Computed values

We ran r2SCAN on NiCo6Ag (space group No. 123) and found that its density of states within about 0.2 eV of the Fermi level is 0.703 states/eV per atom, its spin polarisation near the Fermi level is -65.66 % and its largest spin moment on one atom is 2.030 μB. Experimentally, PbZr0.5Ti0.5O3 (alloy, P4mm) has a refractive index of 2.54 (film, ellipsometry at 633 nm). When Pb2ZrTiO6 (space group No. 123) is calculated with GW (G₀W₀@HSE06), the onset of strong absorption (10 per μm) is 4.634 eV, the reflectance at 589 nm is 17.83 %, the refractive index at 589 nm is 2.462, the extinction coefficient at 589 nm is 0.000, the refractive index at 193 nm is 2.941 and the extinction coefficient at 193 nm is 1.439. We ran HISS on MgCd2Cu2O5 (space group No. 8) (remark: not the ground state; doubtful) and found that its theoretical band gap is 2.67 eV. When Y2BiO2 (space group No. 139) (+2.4% uniaxial strain parallel to [100]) is calculated with PBEsol, the density of states within about 0.2 eV of the Fermi level is 0.123 states/eV per atom and the uniaxial stress, positive in tension is 1.916 GPa.